Computed values

monoclinic Bi<sub>2</sub>O<sub>5</sub> (space group C2/c, no. 15) (spin-paired calculation) was studied in DFT-PBE, where its ΔH<sub>f</sub> equals -0.62 eV/atom.
K2Mn3FeSb4 (space group Cmme) was studied in DFT-r2SCAN, where its ΔH<sub>f</sub> equals -0.34 eV/atom.
Within DFT-PBE, Tl3PbBr5 (space group I4/mcm) is found to have a V/N of 36.9 Å³/atom. Measurements on Tl3PbBr5 (P212121) find a volume of 33.08 Å³/atom (diffraction).
tetragonal Cu<sub>3</sub>Ba<sub>2</sub>O<sub>4</sub>Cl<sub>2</sub> (space group I4/mmm, no. 139) was studied in r2SCAN+rVV10, where its ΔH<sub>f</sub> equals -1.82 eV/atom.
trigonal CrLi<sub>3</sub>F<sub>6</sub> (space group P-31m, no. 162) was studied in r2SCAN+U, where its computed E<sub>g</sub> (direct) equals 4.46 eV.
Ce2B3C2 (space group Cmmm) was studied in DFT-PBE, where its ΔH<sub>f</sub> equals -0.46 eV/atom.
Within r2SCAN+rVV10, trigonal UPbAgCl<sub>6</sub> (space group P-3, no. 147) is found to have a V/N of 23.8 Å³/atom.
orthorhombic Ti<sub>2</sub>ZrO<sub>2</sub> (space group Cmmm, no. 65) was studied in DFT-r2SCAN, where its computed band-gap energy equals 0.00 eV.
double perovskite NbLuBa<sub>2</sub>O<sub>6</sub> was studied in DD-r2SCANH with spin-orbit coupling, where its computed band-gap energy equals 5.41 eV.
orthorhombic SnCsI<sub>3</sub> (space group Cmcm, no. 63) was studied in r2SCAN+rVV10, where its V/N equals 43.6 Å³/atom. In experiments on SnCsI3 (Pnma), the volume is 43.59 Å³/atom (300 K, diffraction).
monoclinic AgLiCl<sub>4</sub> (space group C2/m, no. 12) was studied in DFT-r2SCAN, where its V/N equals 23.0 Å³/atom.
Within r2SCAN+U, monoclinic FeLiPO<sub>5</sub> (space group C2/m, no. 12) is found to have a computed E<sub>g</sub> (direct) of 2.26 eV.
BaMg2P2 (space group Pnma) was studied in DFT-r2SCAN, where its ΔH<sub>f</sub> equals -1.10 eV/atom.
orthorhombic NbTa<sub>2</sub>Si (space group Pnma, no. 62) was studied in DFT-PBE, where its density equals 11.70 g/cm^3, its energy above the lowest-energy combination of other phases equals 94 meV/atom, its cohesive energy per atom equals 7.31 eV/atom and its density of states at the Fermi level equals 0.45 per eV per atom.
Within DFT-r2SCAN, rhombohedral Be<sub>3</sub>MgKF<sub>9</sub> (space group R3, no. 146) is found to have a density of 2.18 g/cm^3, an energy above the lowest-energy combination of other phases of 49 meV/atom and a cohesive energy per atom of 5.07 eV/atom.
tetragonal Fe<sub>2</sub>TiZrSb<sub>2</sub> (space group P-4m2, no. 115) was studied in r2SCAN+rVV10 (remark: the magnetic order is undecided), where its largest atom-resolved magnetic moment equals 1.90 μB, its magnetization equals 0.00 T and its unsigned degree of spin polarisation at E<sub>F</sub> equals 0.0 %.
Within DFT-PBE, tetragonal Ir<sub>2</sub>LuGeSi (space group P4/nmm, no. 129) is found to have a V/N of 17.2 Å³/atom.
Within r2SCAN+U, triclinic Cr<sub>2</sub>Mn<sub>3</sub>LiO<sub>8</sub> (space group P1, no. 1) is found to have a ΔH<sub>f</sub> of -2.20 eV/atom.
orthorhombic PtLa<sub>2</sub>Si<sub>2</sub> (space group Immm, no. 71) was studied in DFT-r2SCAN, where its ΔH<sub>f</sub> equals -1.00 eV/atom.
Within DFT-r2SCAN, Ba2CaMoO6 (space group Fm-3m) is found to have a density of 5.70 g/cm^3, an energy above the lowest-energy combination of other phases of -46 meV/atom and a cohesive energy per atom of 5.83 eV/atom.
monoclinic Zn<sub>15</sub>Lu<sub>4</sub> (space group C2/m, no. 12) was studied in DFT-r2SCAN, where its density equals 8.68 g/cm^3, its cohesive energy per atom equals 2.39 eV/atom and its density of states at the Fermi level equals 0.38 per eV per atom.
Within DFT-r2SCAN, hexagonal Ni<sub>2</sub>Co<sub>3</sub>Gd (space group P6/mmm, no. 191) is found to have a shear modulus G of 27 GPa and a Young's modulus of elasticity of 77 GPa.
orthorhombic BiNBr<sub>3</sub> (space group F222, no. 22) was studied in DFT-HSE06, where its computed E<sub>g</sub> (direct) equals 3.62 eV.
CaZnSi (space group P63/mmc) (no spin) was studied in DFT-r2SCAN, where its shear modulus G equals 50 GPa and its Young's modulus of elasticity equals 117 GPa.